At the r2SCAN level, MgAl2GeN4 (I-42m) shows a CBM effective mass of 0.33 m0.
According to PBEsol, the V<sub>Cu</sub> (q = 0) defect in TlCuF<sub>3</sub> (I4/mcm, No. 140) (30-atom simulation cell) has an electronic DOS in a window of about ±0.4 eV centered on the Fermi energy of 0.404 states/eV per atom.
At the HSE06 level, the In<sub>Ge</sub> defect in MgLu<sub>2</sub>Ge<sub>2</sub> (P4/mbm, No. 127) (substitution level 1/12) shows an electronic DOS in a window of about ±0.4 eV centered on the Fermi energy of 0.253 states/eV per atom.
At the HSE06 level, the Ta<sub>Ni</sub> defect in Ni<sub>2</sub>In<sub>3</sub> (P-3m1, No. 164) (substitution level 1/12) (remark: doubtful) shows a substitution energy of 2.5 eV.
At the PBEsol level, the Sc<sub>Ba</sub> defect (site 2 of 2) in 6H-BaFeO<sub>3</sub> (substitution level 1/6) shows a lattice constant a of 5.511 angstrom, a lattice parameter c of 13.61 angstrom and a relative variation of the volume per atom of -1.931 %.
According to HSE06, Hf substituting for Zr in Zr3Mo3N4 (R32) (1 in 12) has a substitution energy of 0.2 eV.
According to LDA, the (110) surface of InGa2Al2N5 (I4mm) (6.4 Å film) (remark: doubtful: it includes the strain energy of another functional's geometry) has a specific surface energy of 1.0 J/m^2.
At the r2SCAN level, the Se<sub>B</sub> defect in AlB2-type molybdenum diboride (dopant: Se, 2.78%) shows an electronic DOS in a window of about ±0.4 eV centered on the Fermi energy of 0.404 states/eV per atom.
According to HSE06, In substituting for Ca in CaRuO3 (P6322) (1 in 6) (remark: doubtful: the cell isn't fully relaxed) has an electronic DOS in a window of about ±0.4 eV centered on the Fermi energy of 0.222 states/eV per atom.
At the HSE06+SOC level, a freestanding sheet of V<sub>2</sub>CdBr<sub>6</sub> shows a calculated largest eigenvalue gap in the neighborhood of the Fermi level of 3.456 eV, a calculated HOMO-LUMO energy gap ΔE<sub>HL</sub> of 3.456 eV, a maximum local spin moment of 2.690 Bohr magnetons and a largest absolute orbital contribution to an atom's magnetic moment of 0.022 Bohr magnetons.
At the LDA level, the Sn<sub>Sr</sub> (q = 0) defect in SrSnSeTe (Pmm2, No. 25) (32-atom simulation cell) shows a calculated largest eigenvalue gap in the neighborhood of the Fermi level of 0.460 eV and a calculated HOMO-LUMO energy gap ΔE<sub>HL</sub> of 0.460 eV.
At the vdW-DF-cx level, La2IrGe3 (Fmmm) shows an electronic DOS in a window of about ±0.4 eV centered on the Fermi energy of 0.488 states/eV per atom.
According to PET-OMat-S (machine-learned potential), Hf<sub>2</sub>TiVMo<sub>8</sub> (P-4m2, No. 115) has an elastic stiffness constant C<sub>44</sub> of 67.98 GPa, a Γ-point frequency of the computational cell's topmost phonon branch of 348.6 cm-1, a TiV<sub>3</sub>Mo<sub>8</sub>–Hf<sub>3</sub>TiMo<sub>8</sub> mixing energy (P-4m2 endmembers as reference) of -1.415 meV/atom, a Hill-averaged Poisson ratio of 0.369, a polycrystalline longitudinal sound velocity of 5.306 km s⁻¹ and a polycrystalline shear wave velocity of 2.417 km s⁻¹.
At the r2SCAN level, Mg<sub>2</sub>Ni<sub>10</sub>As<sub>3</sub>P (C2, No. 5) shows an electronic DOS in a window of about ±0.4 eV centered on the Fermi energy of 0.588 states/eV per atom and a MgNi<sub>5</sub>P<sub>2</sub>–MgNi<sub>5</sub>As<sub>2</sub> mixing energy (Immm endmembers as reference) of 3.033 meV/atom.
According to LDA, a (10-10) surface slab of Ba<sub>2</sub>TiMnSe<sub>6</sub> (film thickness ~12 Å) (remark: not the ground state) has an electronic DOS in a window of about ±0.2 eV centered on the Fermi energy of 0.315 states/eV per atom, a spin polarization near the Fermi level of -5.26 % and a maximum local spin moment of 2.548 Bohr magnetons.
According to HISS+SOC, YAgSnTe<sub>3</sub> (110) (P2<sub>1</sub>/m, No. 11) (7.6 Å slab) has a CBM depth below vacuum of 3.8 eV.
At the rVV10 level, MoReS<sub>3</sub>Te (Pm, No. 6) shows an electronic DOS in a window of about ±0.4 eV centered on the Fermi energy of 0.466 states/eV per atom.
At the r²SCAN+D4 level, In<sub>3</sub>B<sub>2</sub>PAs<sub>4</sub> (Imm2, No. 44) shows an electronic DOS in a window of about ±0.2 eV centered on the Fermi energy of 0.029 states/eV per atom.
According to HSE06, Zr<sub>2</sub>Rh<sub>2</sub>InGa (Amm2, No. 38) (remark: doubtful: it includes the strain energy of another functional's geometry) has a ZrRhGa–ZrRhIn mixing energy (P-6m2 endmembers as reference) of 24.63 meV/atom.
At the r²SCAN+rVV10 level, MnRh<sub>5</sub>Cu<sub>2</sub> (I4/mmm, No. 139) shows an electronic DOS in a window of about ±0.4 eV centered on the Fermi energy of 1.068 states/eV per atom, a spin polarization near the Fermi level of 29.63 % and a maximum local spin moment of 3.654 Bohr magnetons.
According to LAK, CdAl<sub>4</sub>As<sub>4</sub>Se (11-20) (R3m, No. 160) (8.1 Å slab) has an ionization potential of 5.7 eV.
At the PBEsol level, Sc<sub>8</sub>C<sub>2</sub>O (110) (C2/m, No. 12) (11.2 Å slab) shows an electron work function of 3.1 eV.
At the HSE06 level, the Ba<sub>La</sub> defect in orthorhombic lanthanum lutetium oxide (substitution level 1/8) (remark: doubtful: the run may have ended in a false, metastable or unconverged electronic or spin state) shows a calculated largest eigenvalue gap in the neighborhood of the Fermi level of 6.284 eV and a calculated HOMO-LUMO energy gap ΔE<sub>HL</sub> of 0.000 eV. Experimentally, LaLuO3 (Pnma) has an optical gap of 5.6 eV (at an unstated temperature, on a single crystal).
At the r²SCAN+SOC level, RuZn<sub>2</sub>Si (10-10) (P6<sub>3</sub>/mmc, No. 194) (6.9 Å slab) shows a specific surface energy of 1.9 J/m^2.